Crystal & Symmetry & System & lab value & Functional & Volume per atom [Å³/atom] \\
\hline
moganite (silica) & - & +3% biaxial strain in the (100) plane & unstrained SiO2 (C2/c): volume 12.67 Å³/atom (298 K, diffraction) & TM & 12.7 \\
Hg2Mg4SeTe5 & P3m1 & - & - & PBEsol & 32.7 \\
tricopper arsenide & Pm$\bar{3}$m & - & Cu3As (P-3c1): volume 13.48 Å³/atom (diffraction) & r2SCAN & 23.2 \\
Zr$_{4}$Pd$_{4}$Li$_{3}$Ag intermetallic & Imm2 & - & - & HSE06 & 17.3 \\
magnesium mercury sulfide MgHgS$_{2}$ & P3m1 & +0.75% uniaxial strain along [1-100] & - & r2SCAN & 24.4 \\
MgLu$_{2}$Zn intermetallic & Fm$\bar{3}$m & - & - & PBEsol & 22.2 \\
Heusler InCu$_{2}$Y & - & - & volume 17.98 Å³/atom (diffraction) & PET-OMat-S (machine-learned potential) & 18.2 \\
Zr2AuAg & I4/mmm & - & - & r2SCAN & 19.5 \\